Calculated properties

[DFT-r2SCAN] lithium zinc germanate [Pc]: refractive index for light polarized at θ = 1° from z and φ = 0° from x = 1.739, index of refraction for a-polarized light = 1.768, refractive index for light polarized along the b axis = 1.769
[DFT-r2SCAN] HgCd3Te4 [I-42m]: no = 2.952, refractive index for light polarized along the c axis = 2.947
[DFT-r2SCAN] MgSbF6 [R-3] (remark: may be too low, without LO-TO splitting): highest phonon frequency ω_max = 562 cm^-1
[r²SCAN + SOC] D022 TaGa3 (remark: The undoped crystal's own electrons and holes change the coefficient by 10 μV/K or more up to 10²¹ per cm³ at 300 K, up to 10²¹ at 600 K and up to 10²¹ at 900 K, and the second set's often at heavier doping and lower temperature too. Those values, of which some even have their sign reversed, hang on the overlap, and on giving electrons and holes the same relaxation time. HSE06 gives these bands no gap): undoped electrical conductivity over relaxation time at room temperature = 81 ×10¹⁸ per Ω m s, undoped electrical conductivity over relaxation time at 600 K = 92 ×10¹⁸ per Ω m s, undoped electrical conductivity over relaxation time at 900 K = 100 ×10¹⁸ per Ω m s
[PBEsol on HSE06 bands + SOC] rock salt magnesium sulfide, free holes (remark: The power factor isn't converged with the carriers' mesh of wavevectors): highest phonon energy ħω_max = 51 meV
[r²SCAN+rVV10] zirconium tungsten molybdate [P3m1]: calculated bandgap energy = 3.7 eV
[DFT-r2SCAN] orthorhombic platinum silicide: average volume per atom = 15 Å3/atom; vs observed: volume = 14.79 Å³/atom (diffraction)
[HSE06 + SOC] hexagonal Y2O2S [P-3m1], electrons: thermopower at room temperature for a doping level of 1e+18 cm⁻³ = -500 μV/K, thermopower at room temperature for a doping level of 1e+19 cm⁻³ = -304 μV/K, thermopower at room temperature for a doping level of 1e+20 cm⁻³ = -129 μV/K, thermopower at room temperature for a doping level of 1e+21 cm⁻³ = -41 μV/K